We ran r2SCAN+rVV10 on orthorhombic CsPbBr3 (space group Pnma) and found that its formation energy is -1.48 eV/atom.

When orthorhombic O3SeZn (space group Pbca) is calculated with PBE0, the lattice constant a is 6.268 Å, the lattice constant b is 11.927 Å and the lattice constant c is 7.431 Å. When it is measured, a = 6.225, b = 11.976, c = 7.188 Å (diffraction, on the paper's own axes).

When scheelite-type BaMoO4 (space group I41/a) is calculated with PET-OMAD, Reuss's bound at 300 K, on a structure that the potential relaxed and DFT didn't, the bulk modulus is 58 GPa. Experimentally, it has a bulk modulus of 56 GPa (scheelite, high-pressure synchrotron powder X-ray diffraction).

When B1 SY is calculated with HSEsol, the formation energy is -2.27 eV/atom.

When pyrite-type MnSe2 (space group Pa-3) is calculated with RPBE, the volume is 22.6 Å³/atom. When MnSe2 (Pa-3) is measured, the volume is 22.02 Å³/atom (diffraction).

When BiCu3S3 (space group P212121) (on the r2SCAN structure) is calculated with HLE17, the computed least direct gap is 1.42 eV. In the lab, BiCu3S3 (P212121) shows a smallest direct gap of 1.18 eV (film, 80 K, optical absorption onset).

We ran r2SCAN0 on triclinic I5Nb (space group P-1) and found that its lattice constant a is 7.272 Å, its lattice constant b is 7.860 Å, its lattice constant c is 10.589 Å, its cell angle α is 109.28 degrees, its cell angle β is 91.23 degrees and its cell angle γ is 115.93 degrees. Experimentally, it has a = 7.591, b = 10.322, c = 6.977 Å (X-ray diffraction, on the paper's own axes).

When barite-type ClKO4 is calculated with r2SCANh (remark: of the electrons alone, at long wavelengths), the refractive index is 1.47 and the birefringence is 0.00316. Experimentally, ClKO4 (Pnma) has a refractive index of 1.4724 (at 589 nm, tabulated value at the sodium D line).

We ran BLYP on AsCNb2 MAX phase and found that its lattice constant a is 3.399 Å and its lattice constant c is 12.072 Å. Experiment gives it a = 3.31, c = 11.9 Å (MAX phase).

We ran HISS on orthorhombic BiErO9W2 (space group Pnma) (using the r²SCAN-relaxed structure) (remark: 4f levels left out) and found that its computed least direct gap is 4.94 eV.

When α-Fe is calculated with vdW-DF-cx, the spin moment of Fe is 2.18 μB. In experiments on Fe (Im-3m), the ordered moment is 2.2 μB (for Fe, by neutron scattering).

When xenotime O4PTb is calculated with HSE06+D3 (remark: 4f levels left out), the computed band gap is 7.97 eV.

When copper metaborate B2CuO4 is calculated with r2SCAN+U, the volume is 8.8 Å³/atom. In the lab, it shows a volume of 8.90 Å³/atom (diffraction).

We ran TASK on orthorhombic Ag2BaS4Sn (space group I222) (using the r²SCAN-relaxed structure) and found that its computed band gap is 1.53 eV. Experimentally, it has a band gap of 1.77 eV (powder, UV-Vis-NIR diffuse reflectance).

We ran optB86b-vdW on orthorhombic GaLaO3 and found that its bulk modulus is 163 GPa. As measured, it has a bulk modulus of 165 GPa (second-order Birch-Murnaghan fit to published V-P data).

We ran revPBE+D3, Reuss's bound, as under hydrostatic pressure on CuAs2O4 (space group P42/mbc) and found that its bulk modulus is 32 GPa.

When cubic CaCl3Cs (lattice parameters and atomic positions from r2SCAN+rVV10) is calculated with r2SCAN0, the computed band gap is 7.99 eV.

When tetragonal Hf3Si2 (space group P4/mbm) is calculated with OFR2, the lattice constant a is 6.979 Å and the lattice constant c is 3.632 Å. As measured, it has a = 7 Å (U3Si2 type).

We ran CAM-B3LYP on YAG (Y3Al5O12) (space group Ia-3d) (on the r2SCAN structure) and found that its computed least direct gap is 9.59 eV. Experiment gives it an optical gap of 6.4 eV (garnet, single crystal).

When MoB-type BW is calculated with r2SCAN+rVV10, the formation energy is -0.39 eV/atom. In the lab, it shows a formation enthalpy of -63 kJ/mol (α, tetragonal Bg α-MoB-type, 298 K).

When cubic Laves phase GdRh2 is calculated with DFT-LDA, the spin moment of Gd is 6.95 μB.

We ran r2SCAN+rVV10, corrected for spin-orbit coupling on orthorhombic BiPS4 (space group Ibca) and found that its formation energy is -0.33 eV/atom.

We ran r2SCAN+U with independent particles and HSE06's gap, where absorption reaches 1 per μm on ilmenite FeO3Ti (r2SCAN+U relaxed structure) (remark: by direct transitions alone, 0.07 eV above the indirect gap) and found that its computed optical gap is 2.57 eV.

We ran HSE06 hybrid DFT on Sr(OH)2 (space group Pnma) and found that its computed band gap is 5.83 eV.

We ran r2SCAN meta-GGA on tetragonal OSn and found that its cohesive energy is 4.41 eV per atom. When OSn (P4/nmm) is measured, the cohesive energy is 833 kJ/mol (heats of formation).

We ran AM05 on monoclinic Li2MoO6Te (space group P21/c) and found that its volume is 12.3 Å³/atom. As measured, it has a volume of 12.17 Å³/atom (293 K, diffraction).

When rhombohedral Cr2O3 (space group R-3c) is calculated with HSE06 hybrid DFT, the bulk modulus is 239 GPa. In the lab, it shows a bulk modulus of 234 GPa (eskolaite, single crystal, 298 K, adiabatic).

When B2 HfRu (space group Pm-3m) is calculated with HSE06+D3, the formation energy is -1.04 eV/atom. In the lab, HfRu (Pm-3m) shows a formation enthalpy of -183.6 kJ/mol (calorimetry).

When AsGa is calculated with r2SCANh, the static dielectric constant is 12.7. In experiments on AsGa (F-43m), the static permittivity is 13.1 (cubic).

When triclinic FeGeH6O6 (space group P1) is calculated with r2SCAN+D4, the spin moment of Fe is 3.47 μB.

We ran PBE+D3 on Th3P4-type La3Se4 and found that its formation energy is -2.08 eV/atom. In the lab, it shows a formation enthalpy of -1340 kJ/mol (298 K).

We ran SCAN on alpha-Dy2S3 (remark: 4f levels left out) and found that its computed band gap is 1.02 eV. Measurements on Dy2S3 (Pnma) find a band gap of 1.77 eV (orthorhombic).